Within DFT (PBE), Rb$_2$PbSnI$_6$ (P4/mmm) is found to have a lowest optical-branch frequency at the BZ center (negative for an imaginary mode) of -35.24 cm^-1.

Within DFT (PBE), TiTa (Pm-3m) (remark: doubtful: it includes the strain energy of another functional's geometry) is found to have a heat of formation of 0.13 eV atom⁻¹.

TiRhAl2 (Pmc21) was studied in DFT (LDA), where its density of states within about 0.2 eV of the Fermi energy equals 0.841 states/eV per atom.

Within DFT (PBEsol), LiAg$_3$ (I4/mmm) ((001) plane strained biaxially by +1.5%) is found to have a density of states within about 0.2 eV of the Fermi energy of 0.290 states/eV per atom, a ⟨v$_F$⟩ of 10.80 10⁵ m/s, an elastic strain energy of 1.710 meV/atom and a mean in-plane stress σ$_∥$ (positive = tensile) of 1.007 GPa.

cubic LaAlO3 (Pm-3m) (+2.4% biaxial strain in the (001) plane, other dimensions held) was studied in r²SCAN+rVV10, where its electron effective mass equals 0.55 m₀.

Ni$_3$Pt (R-3m) was studied in DFT (PBEsol), where its heat of formation equals 0.04 eV atom⁻¹.

Within PET-OMat-S (machine-learned potential), MnNiZn2Te4 (Pmm2) (+2% biaxial strain in the (001) plane) is found to have an elastic strain energy of 2.484 meV/atom and a mean in-plane stress σ$_∥$ (positive = tensile) of 0.719 GPa.

CsAlBrF$_2$ (Imm2) was studied in DFT (PBE), where its lowest optical-branch frequency at the BZ center (negative for an imaginary mode) equals -35.52 cm^-1 and its average electronic part of the relative permittivity equals 2.505.

Sc$_6$CdB$_2$Sb (P4/mmm) (+2.4% [001] uniaxial strain) was studied in DFT (PBEsol), where its lattice parameter a equals 4.584 angstrom, its lattice parameter c equals 9.508 angstrom, its theoretical density equals 4.367 g/cm³, its ⟨d$_{NN}$⟩ equals 2.500 angstrom, its d$_{min}$(Cd–first shell) equals 3.242 angstrom and its longest Cd bond length in the first coordination shell equals 3.295 angstrom.

Within non-SCC DFTB (tight binding), SiO$_2$ (P6$_2$22) ((11-20) plane strained biaxially by -3%) is found to have a mean atomic volume of 12.7 Å³ per atom. When unstrained SiO2 (P6222) is measured, the volume is 13.23 Å³/atom (diffraction).

In3GaTe2Se2 (C2) (+1.5% biaxial strain in the (010) plane) was studied in DFT (PBEsol), where its lattice parameter a equals 10.69 angstrom, its cell length b equals 8.079 angstrom, its lattice parameter c equals 6.770 angstrom, its theoretical density equals 6.065 g/cm³, its ⟨d$_{NN}$⟩ equals 2.737 angstrom and its d$_{min}$(Ga–first shell) equals 2.453 angstrom.

Within Stillinger-Weber (force field), CdZn$_5$S$_6$ (P3m1) ((0001) plane strained biaxially by +1%) is found to have a mean atomic volume of 20.8 Å³ per atom.

Within DFT (PBEsol), Ca$_4$PSbO (I4mm) is found to have an electron effective mass of 0.24 m₀.

ZrPdSi$_2$ (Pmc2$_1$) (in the unit cell of TiPdSi$_2$) was studied in DFT (PBE), where its calculated bandgap equals 0.00 eV.

Within DFT (r2SCAN), InAuO (Cmme) (at 9 GPa) is found to have a lattice parameter a of 6.004 angstrom, a cell length b of 8.591 angstrom, a lattice parameter c of 4.048 angstrom, a theoretical density of 10.43 g/cm³, a ⟨d$_{NN}$⟩ of 2.097 angstrom and a d$_{min}$(In–first shell) of 2.251 angstrom.

Si$_2$GeSn (P3m1) ((0001) plane strained biaxially by -3%) was studied in DFT (r2SCAN), where its strain along the (0001) plane normal equals 2.071 %.

MnAs (Fm-3m) was studied in DFT (r2SCAN) (remark: doubtful: the reference from which the result counts may be unsound), where its total-energy difference E − E_Pnma equals 48.55 meV/atom.

Within DFT (r2SCAN), MnVP$_2$ (P-3m1) is found to have a magnetic moment per atom of 0.49 μB/atom.

Within PET-OMat-S (machine-learned potential), Ni$_3$Zn$_3$Ge$_2$ (Pm) ((001) plane strained biaxially by +1.5%) is found to have an elastic strain energy of 2.912 meV/atom and a mean in-plane stress σ$_∥$ (positive = tensile) of 2.411 GPa.

Within DFT (LDA), ScZn2 (I41/amd) is found to have a density of states within about 0.4 eV of the Fermi energy of 0.654 states/eV per atom.

Within DFT (PBE), ZrGeSi2O8 (P2/m) (+1% biaxial strain in the (100) plane) is found to have a mean atomic volume of 9.8 Å³ per atom.

YPtBi (F-43m) (+2% [111] uniaxial strain) was studied in DFT (PBE), where its lattice parameter a equals 6.765 angstrom, its theoretical density equals 10.58 g/cm³, its ⟨d$_{NN}$⟩ equals 2.917 angstrom, its d$_{min}$(Y–first shell) equals 2.918 angstrom, its longest Y bond length in the first coordination shell equals 2.964 angstrom and its avg. transverse strain ε$_T$ equals -0.578 %. In experiments on unstrained YPtBi (half-Heusler, F-43m), a = 6.65 Å (powder X-ray diffraction).

ZrTiSi4 (F222) was studied in DFT (PBE), where its density of states within about 0.2 eV of the Fermi energy equals 0.364 states/eV per atom.

Within DFT (r2SCAN), TiCoAl$_2$ (Fm-3m) is found to have a magnetic moment per atom of 0.41 μB/atom.

HfRuN$_2$ (P-6m2) was studied in DFT (r2SCAN), where its density of states within about 0.2 eV of the Fermi energy equals 0.588 states/eV per atom.

MnFe$_2$Pt (P3m1) was studied in SevenNet-0 (machine-learned potential), where its bulk modulus B equals 148 GPa.

CuAuSb (P4/nmm) was studied in WC, where its density of states within about 0.4 eV of the Fermi energy equals 0.361 states/eV per atom.

MnS (P63/mmc) (-3.6% uniaxial strain along [0001]) was studied in DFT (PBE), where its avg. transverse strain ε$_T$ equals 0.828 %.

patrónite (VS$_4$) was studied in r²SCAN+D3(BJ), where its lattice parameter a equals 12.66 angstrom, its cell length b equals 10.39 angstrom, its lattice parameter c equals 6.754 angstrom, its theoretical density equals 2.892 g/cm³, its ⟨d$_{NN}$⟩ equals 2.087 angstrom and its lattice parameter β (conventional cell) equals 112.1 degrees. Experiment gives it b = 10.42 Å (structure refinement, on the paper's own axes) and a density of 2.8 g/cm³ (monoclinic).

NbVO5 (Cm) (+3% biaxial strain in the (001) plane) was studied in DFT (PBE), where its mean atomic volume equals 13.8 Å³ per atom.

B2 TiRu (Pm-3m) (at 4.5 GPa) was studied in DFT (PBEsol) (remark: without LO-TO splitting), where its top zone-centre optical mode equals 241 cm^-1.

Within PET-OMat-S (machine-learned potential), K$_5$LiSe$_3$ (P-62m) is found to have a lowest optical-branch frequency at the BZ center (negative for an imaginary mode) of 32.04 cm^-1.